We ran DFT-PBEsol on the Ta-Fe-Co-Sn compound Ta3FeCo7Sn (space group R3m, No. 160) (at 3 GPa) and found that its density of states within about 0.4 eV of the Fermi level is 1.248 states/eV per atom, its spin polarisation near the Fermi level is -21.32 % and its largest spin moment on one atom is 1.548 μB.
When the Ca-Hf-Sc-Ir compound Ca2HfSc3Ir4 (space group C222, No. 21) is calculated with DFT-r2SCAN, the density is 8.891 g/cm³, the mean distance to the nearest neighbour is 2.757 Å, the lattice constant a is 6.171 Å, the lattice constant b is 11.40 Å, the lattice constant c is 6.174 Å and the mean distance from the Sc site to its 4 nearest neighbours is 2.704 Å.
When uranium cobalt silicide (UCo5Si3) (space group P4/mmm, No. 123) (+2.25% biaxial strain in the (001) plane) is calculated with PBEsol+SOC, the density of states within about 0.2 eV of the Fermi level is 1.474 states/eV per atom, the largest spin moment on one atom is 1.185 μB and the largest orbital moment on one atom, in size is 2.082 μB.
When BaO6SbSrY (space group I-4, No. 82) is calculated with DFT-PBEsol, the energy of formation is -2.74 eV per atom.
We ran DFT-PBEsol on the Nb-Ta-Mo compound Nb4Ta3Mo2 (space group P-3m1, No. 164) (at 8 GPa) and found that its volume is 16.4 Å³ per atom.
We ran DFT-PBEsol on potassium rubidium uranium oxide (KRbU2O6) (space group Fm-3m, No. 225) and found that its net moment is 0.20 μB per atom.
We ran r²SCAN+D3(BJ) on C7H9NO2S (space group P1) (remark: doubtful) and found that its hole mass (harmonic mean over directions) is 4.088 m_e.
When O6Sb2U (space group P-3m1, No. 164) is calculated with DFT-PBEsol, the volume is 13.1 Å³ per atom. In the lab, O6Sb2U (C2/m) shows a volume of 14.96 Å³/atom (diffraction).
We ran DFT-HSE06 on Pb4Se7TeZn4 (space group P3m1, No. 156) and found that its calculated band gap is 0.41 eV.
When magnesium cadmium mercury sulfide (MgCd2Hg2S5) (space group R3m, No. 160) is calculated with DFT-PBEsol, the mean electron mass is 0.07 electron masses.
When sigma-Ni2P2O7 (space group P21/c) is calculated with DFT-PBEsol (remark: not the ground state), the net moment is 0.36 μB per atom.
We ran DFT-r2SCAN on the V-Nb-Ga compound V2NbGa2 (space group P4/mbm, No. 127) (-1.6% uniaxial strain along [110]) and found that its volume is 14.8 Å³ per atom.
We ran GLLB-SC on KCN5O2 (space group Cc) (-1% biaxial strain in the (001) plane) and found that its calculated band gap is 4.68 eV.
When AuCaIn4IrSr (space group P1, No. 1) is calculated with DFT-r2SCAN, the volume is 24.0 Å³ per atom.
When vanadium germanide (VGe2) (space group Pnma, No. 62) is calculated with SOGGA, the density of states within about 0.4 eV of the Fermi level is 0.715 states/eV per atom.
When the Hf-Fe-Cd compound Hf2FeCd (space group P4/mmm, No. 123) is calculated with RPA@r²SCAN (remark: doubtful: it includes the strain energy of another functional's geometry), the energy of formation is -0.06 eV per atom.
When the Pt-Co-Pd-Ni compound PtCo2PdNi4 (space group Pmmm, No. 47) (-1% uniaxial strain along [100]) is calculated with DFT-PBEsol, the longest distance from Ni to its first shell of neighbours is 2.560 Å and the mean transverse strain is 0.388 %.
We ran DFT-PBEsol on the Pd-Cu compound Pd2Cu13 (space group P-1, No. 2) (-1.5% biaxial strain in the (001) plane) and found that its density of states within about 0.4 eV of the Fermi level is 0.325 states/eV per atom, its energy relative to the unstrained cell is 3.454 meV/atom and its mean in-plane stress, positive in tension is -3.061 GPa.
We ran rev-vdW-DF2 on tantalum niobium molybdenum sulfide (TaNb2MoS8) (space group Pmm2, No. 25) (at 1.5 GPa) and found that its calculated band gap is 0.00 eV.
We ran DFT-r2SCAN on the Mo-Ni compound Mo5Ni2 (space group C2/m, No. 12) (at 3 GPa) and found that its lattice constant a is 12.38 Å, its lattice constant b is 2.593 Å, its lattice constant c is 6.706 Å, its density is 10.02 g/cm³, its mean distance to the nearest neighbour is 2.580 Å and its shortest distance from Mo to its first shell of neighbours is 2.577 Å.
We ran DFT-PBEsol on the W-Fe-Pt compound W2FePt9 (space group P4/mmm, No. 123) and found that its bulk modulus is 284 GPa.
When HfZrNi2Si4 (space group P4mm) (at 4 GPa) is calculated with DFT-r2SCAN, the density of states within about 0.2 eV of the Fermi level is 0.566 states/eV per atom.
We ran DFT-r2SCAN on Al3In3N3P2Sb (space group Pmm2, No. 25) (+0.5% biaxial strain in the (100) plane) and found that its longest distance from Sb to its first shell of neighbours is 2.714 Å and its strain normal to the (100) plane is -0.464 %.
When NbSe3Te3Ti2 (space group P3m1, No. 156) is calculated with r²SCAN+rVV10, the density is 6.065 g/cm³, the mean distance to the nearest neighbour is 2.664 Å, the lattice constant a is 3.633 Å, the lattice constant c is 19.36 Å and the mean distance from the Ti site to its 6 nearest neighbours is 2.658 Å.